DFT results

Task: estimate the DFT (PBEsol) result for ScInGa2O6 in Cm.
Answer: calculated smallest direct gap 1.837 eV

Q: What does PET-MAD-S 1.6+D3(BJ) (machine-learned potential) give for willemite-II trisilicon tetranitride in I-43d (ε = +2.4% along [001], all other strain components zero)?
A: The E_strain is 6.296 meV per atom and the longitudinal stress in uniaxial tension (+) or compression (−) is 8.884 GPa.

Q: What does DFT (PBE) give for ordered W0.5Mo0.5 in Cmmm?
A: The V/N is 16.0 A^3/atom.

Q: What does MS2 give for MnVSb2Br2 in Pm?
A: The magnetization M is 0.74 μB per atom.

Task: estimate the MACE-MPA-0 (machine-learned potential) result for Nb2RuAg in P4/mmm.
Answer: C44 67.68 GPa, isotropic Poisson ratio (VRH) 0.331, longitudinal sound speed in the polycrystalline material 4.776 km s⁻¹, isotropic aggregate VS 2.400 km s⁻¹ and Debye temperature (elastic) 311.4 K

Task: estimate the vdW-DF-C09 result for ordered NbS1.5Se0.5 in P-3m1 (ordered P-3m1 structure with 20% unlike-atom pairs) (remark: doubtful: it includes the strain energy of another functional's geometry).
Answer: enthalpy of formation -1.24 eV per atom

Q: What does revPBE+U give for Re2MoO9 in I4/mmm (ordered I4/mmm structure with 67% unlike-atom pairs)?
A: The density of states within about 0.4 eV of the Fermi energy is 0.192 states/eV per atom.

Q: What does DFT (PBE) give for AgPd3Zn4 in R-3m?
A: The density of states within about 0.2 eV of the Fermi energy is 0.369 states/eV per atom.

Task: estimate the optB88-vdW result for CdI2-type hafnium(IV) sulfide (sheared by +2.25% between the [1-100] and [11-20] axes) (remark: without LO-TO splitting).
Answer: top zone-centre optical mode 327 cm-1
In experiments on unstrained HfS2 (1T, P-3m1), the highest zone-centre phonon is 340.2 cm⁻¹ (300 K, Raman scattering).

Q: What does DFT-LDA give for cubic germanium(II) selenide?
A: The longitudinal sound speed in the polycrystalline material is 4.839 km s⁻¹, the isotropic aggregate VS is 2.955 km s⁻¹ and the Debye temperature (elastic) is 352.2 K.

Q: What does r2SCAN meta-GGA give for cubic barium zirconium oxide in Pm-3m (remark: doubtful)?
A: The direction-averaged hole mass mh (harmonic mean) is 1.242 m0.

Q: What does DFT (PBEsol) give for ordered Ga0.5Al0.5N in Pmn2_1?
A: The static k value is 9.4.